First-principles data

formula	space group	case	functional	remark	heat of formation [eV atom⁻¹]	observed
ordered HfS0.5SeTe0.5	P3m1, no. 156	P3m1 order with 10% unlike pairs	PET-OMAD-S (machine-learned potential)	doubtful: it includes the strain energy of another functional's geometry	-1.26	-
Y4As2Se3	P-6m2, no. 187	-	DFT-PBEsol	-	-1.44	-
GaAl2BN4	Cm, no. 8	-	DFT (LDA)	doubtful: it includes the strain energy of another functional's geometry	-1.42	-
ZnTe	R3m, no. 160	-	PET-OMat-S (machine-learned potential)	-	-0.48	ZnTe (F-43m): formation enthalpy = -120 kJ/mol, or -0.61 eV/atom (298 K, thermochemical tables)
NbAg	P4/mmm, no. 123	-	PET-OMAD-S (machine-learned potential)	-	0.23	-
Fe2CoPt5	P4/mmm, no. 123	-	DFT-PBEsol	-	-0.18	-
AgBeP	P4/nmm, no. 129	-	DFT (LDA)	doubtful: it includes the strain energy of another functional's geometry	0.00	-
WGeSn	C2/m, no. 12	-	BLYP	doubtful: it includes the strain energy of another functional's geometry	0.66	-
PbCdBr4	P2/m	-	DFT-PBE	doubtful: it includes the strain energy of another functional's geometry	-0.98	-
Ta4MoC5	R-3m, no. 166	-	PET-MAD-S 1.6 (machine-learned potential)	-	-0.57	-
TiW2	Fmmm, no. 69	-	MACE-MPA-0 (machine-learned potential)	-	-0.04	-
Pd2Si	Pnma, no. 62	-	r2SCAN+rVV10	doubtful: it includes the strain energy of another functional's geometry	-0.69	Pd2Si (P-62m): formation enthalpy = -240.2 kJ/mol
ordered PbSe0.25S0.75	Pm-3m, no. 221	-	DFT-PBEsol	-	-0.53	-
Fe2OS	R3m, no. 160	-	DFT-PBEsol	doubtful: it includes the strain energy of another functional's geometry	-0.50	-
ZrHfS4	P-4m2	-	optB88-vdW	doubtful: it includes the strain energy of another functional's geometry	-1.71	-
AlCd2InO5	P63/mmc, no. 194	-	DFT (LDA)	doubtful: it includes the strain energy of another functional's geometry	-1.70	-
Pt3Se2Te4	C2/m	C2/m order with 50% unlike pairs	optB88-vdW	doubtful: it includes the strain energy of another functional's geometry	-0.24	-
VTaO4	Cmc21, no. 36	-	DFT-PBEsol	-	-2.49	-
AsBNP	P3m1	-	PET-OMat-S (machine-learned potential)	-	0.27	-
ordered Sc1.5Al0.5BN3	Amm2, no. 38	-	rev-vdW-DF2	-	-0.83	-
BeSeO4	I-4	-	DFT-PBEsol	-	-1.39	BeSeO4 (phase not stated): formation enthalpy = -1.528 eV/atom (single crystal, 298.15 K, solution calorimetry)
SnZnSe2	P3m1, no. 156	-	PET-OMat-S (machine-learned potential)	-	-0.45	-
Y3Ag2AuMg3	Amm2, no. 38	-	DFT-PBEsol	-	-0.24	-
BaCaNb2O6	Pmm2	-	DFT-PBE	doubtful: it includes the strain energy of another functional's geometry	-2.76	-
ordered W0.75Mo0.25Ge0.25Si1.75	Cm, no. 8	-	DFT-r2SCAN	-	-0.28	-
rutile TiO2	-	-	DFT-PBEsol	-	-3.09	formation enthalpy = -944 kJ/mol (rutile, 298 K)
Co2MoAl	Fm-3m, no. 225	-	LAK	doubtful: it includes the strain energy of another functional's geometry	-0.16	-
ordered Ca0.5Sr0.5SnO3	Amm2, no. 38	-	MACE-MPA-0 (machine-learned potential)	-	-2.30	-
W3CrN4	P3m1	-	DFT-PBEsol	doubtful: it includes the strain energy of another functional's geometry	-0.32	-
Mg6ZnS7	R-3m, no. 166	-	DFT-PBE	-	-1.30	-
TiNi	P4/mmm	-	DFT-PBEsol	-	-0.37	TiNi (CsCl type, Pm-3m): formation enthalpy = -15.9 kcal/mol (298 K)
ordered Ta0.5Nb0.5N	Imm2, no. 44	-	DFT-r2SCAN	-	-1.30	-